crystal	symmetry	system	theory	remark	result	experimental value
SbSI	Pnma	Se substituting for S, 1 in 8	HSE06@PBE	-	computed maximum gap around the Fermi energy 2.206 eV; computed occupied-unoccupied gap 2.206 eV	undoped SbSI (paraelectric orthorhombic Pnma): band gap 1.89 eV (single crystal, 300 K, optical absorption spectroscopy)
HfZrTiN3	I4mm	-	DFT (PBEsol)	-	a-axis length 3.140 Å; unit cell dimension c 13.32 Å	-
In2AsBi	No. 99	-	PET-OMat-S (machine-learned potential)	doubtful: it includes the strain energy of another functional's geometry	ΔH_f 0.05 eV/atom	-
AlBNP	P-6m2	C substituting for N, 1 in 12	MACE-MPA-0 (machine-learned potential)	doubtful: it includes the strain energy of another functional's geometry	substitutional energy 2.80 eV	-
(010) Zn2SSe surface	No. 8	9.7 Å film	r2SCAN meta-GGA	doubtful: it includes the strain energy of another functional's geometry	surface energy σ 0.48 J/m²	-
PbCdSeTe	No. 160	neutral Pb-on-Te antisite defect (Pb_Te), 28-atom cell	DFT (PBEsol)	doubtful	total magnetization of the cell 0.197 μB; largest atomic spin magnetic moment 0.056 μB	-
NiAl4	No. 166	neutral Ni vacancy (V_Ni), 35-atom cell, Al-rich	SevenNet-0 (machine-learned potential)	-	E_f -0.05 eV	-
Si3Ge3N8	Pm	Bi substituting for Si (site 3 of 3), 1 in 6	DFT (PBEsol)	doubtful	relative change in mean atomic volume 5.027 %	-
Ag3Cu3In2	No. 25	Mg dopant on an In site (Mg_In) (next to 4 Ag, 2 Cu and 6 In), 12.5% Mg	DFT (PBEsol)	-	a-axis length 2.891 Å; lattice constant b 8.741 Å; unit cell dimension c 5.134 Å; average bond length at the dopant site (12 nearest neighbors) 2.887 Å; relative change in mean atomic volume -1.923 %	-
Mg2ZnO3	Immm	(010) surface, 6.3 Å film	DFT-LDA	doubtful: it includes the strain energy of another functional's geometry	surface energy σ 1.16 J/m²	-
In3TeSeS	Cm	sheet, 2 layers	r2SCAN+D4	-	valence band maximum below the vacuum level 5.69 eV	-
(11-20) GaAl2AsSb2 surface	No. 156	6.4 Å film	revPBE	doubtful: it includes the strain energy of another functional's geometry	surface energy σ 0.49 J/m²	-